monoclinic Ga5AlP5As in Cm, No. 8, (001) biaxial strain, ε = -1%
functional: HSE06@PBE
calculated band-gap energy: 1.2 eV

rhombohedral GeSi13 in R3m, No. 160
functional: PBE+D2
calculated band-gap energy: 0.6 eV

wolframite-type MgWO4, ε_biax = +1.6% in the (100) plane, all other strains zero
functional: PBE0@PBE
calculated band-gap energy: 5.8 eV
expt.: unstrained MgWO4 (wolframite, P2/c): band gap 4.06 eV (direct, optical absorption)

6H-SiC in P63mc
functional: HSE06@PBE
calculated band-gap energy: 2.9 eV
expt.: band gap 2.9 eV (6H, 298 K)

tetragonal Hf3Ge2 in P4/mbm, No. 127
functional: LDA
calculated band-gap energy: 0.0 eV
expt.: band gap 0 eV (metallic, no gap)

MnO2 in Fd-3m
functional: PW91
calculated band-gap energy: 0.5 eV
expt.: MnO2 (β): band gap 0.26 eV (thermal gap from intrinsic conduction, intrinsic conductivity vs temperature)

trigonal Hf2Si3C5 in P3m1, No. 156
functional: LDA
calculated band-gap energy: 1.2 eV

hexagonal MnAs in P63/mmc, No. 194
functional: vdW-DF2
calculated band-gap energy: 0.0 eV
expt.: band gap 0 eV (metallic, no gap)

monoclinic Si2CO6 in C2, No. 5, external pressure of 8 GPa
functional: GW (G0W0 from PBE)
calculated band-gap energy: 9.8 eV

Ge5HfN8 in I-4
functional: PBE
calculated band-gap energy: 1.5 eV

chalcopyrite MgSiN2
functional: HSE06@PBE
calculated band-gap energy: 4.8 eV
expt.: MgSiN2 (Pna21): band gap 5.6 eV (X-ray emission and absorption)

tetragonal Sr2AlTaO6 in P4/mmm, No. 123, external pressure of 4 GPa
functional: PBEsol
calculated band-gap energy: 1.0 eV

rhombohedral Na3SbSeS3 in R3m, No. 160
functional: HSE06@PBE
calculated band-gap energy: 2.8 eV

zinc-blende ZnS in F-43m
functional: PBEsol
calculated band-gap energy: 1.9 eV
expt.: band gap 3.68 eV (zinc blende, direct, bulk)

SnO2, sheet
functional: HSE06
calculated band-gap energy: 4.5 eV

Al3GaSb4 in P-43m
functional: B3LYP
calculated band-gap energy: 1.5 eV